DFT-PBEsol predicts that NaNCO in R3m, No. 160 has a volume of 14.3 Å³/atom. As measured, NaNCO (R3m) has a volume of 13.93 Å³/atom (diffraction).
PET-OMAD-S (machine-learned potential) gives Ti in Fm-3m a second-order elastic constant C11 of 87.37 GPa, a second-order elastic constant C12 of 103.5 GPa, a second-order elastic constant C44 of 50.33 GPa and a highest Γ-point phonon frequency of the simulation cell of 190.2 cm⁻¹.
PET-OMAD-S+D3(BJ) (machine-learned potential) predicts that ScAlN2 in R-3m (-0.8% biaxial strain in the (0001) plane) has a volume of 9.4 Å³/atom.
DFT-PBEsol gives rutile-type ruthenia (ε_biax = -3% in the (001) plane) a volume of 9.9 Å³/atom. In experiments on unstrained RuO2 (P42/mnm), the volume is 10.46 Å³/atom (diffraction).
DFT-PBEsol predicts that Ba2PI in R-3m, No. 166 has a CBM effective mass of 0.44 m_e.
DFT-r2SCAN gives rock-salt LiCl in Fm-3m (+2.4% biaxial strain in the (001) plane) (remark: doubtful) a hole effective mass (harmonic mean over directions) of 1.150 m_e.
PBEsol+SOC predicts that PtGe (platinum monogermanide) in P63/mmc, No. 194 (constrained to the PtSn lattice) has a DOS within ~0.2 eV of E_F of 0.552 states/eV per atom and a mean Fermi speed of 6.357 10⁵ m/s.
rigid-ion Morse (force field) gives MgO in Fm-3m (-1.5% biaxial strain in the (001) plane) an E(ε) − E(0) of 4.662 meV per atom and an avg. in-plane stress (+ = tension) of -5.427 GPa.
DFT-PBEsol predicts that wurtzite ZnS in P63mc (at 2.5 GPa) has a unit-cell parameter a of 3.745 angstrom, a unit-cell parameter c of 6.154 angstrom, a ρ_calc of 4.330 g/cc, an avg. NN distance r_NN of 2.297 angstrom, a shortest S nearest-neighbour distance of 2.297 angstrom and a maximum first-shell S–neighbour separation r_max of 2.300 angstrom. When ZnS (wurtzite 2H, P63mc) at ambient pressure is measured, the density is 4.09 g/cm³ (X-ray density). When ZnS (wurtzite, P63mc) at ambient pressure is measured, a = 3.82, c = 6.25 Å.
PET-OMAD-S (machine-learned potential) gives Cd2ZnTe3 in I-4m2 a formation enthalpy of -0.38 eV atom⁻¹.
DFT-PBEsol predicts that CsK3I4 in Pm-3m has a theoretical band gap of 3.66 eV.
vdW-DF-cx gives PtTe in P63/mmc, No. 194 (remark: doubtful) a DOS within ~0.2 eV of E_F of 0.600 states/eV per atom and a mean Fermi speed of 5.872 10⁵ m/s.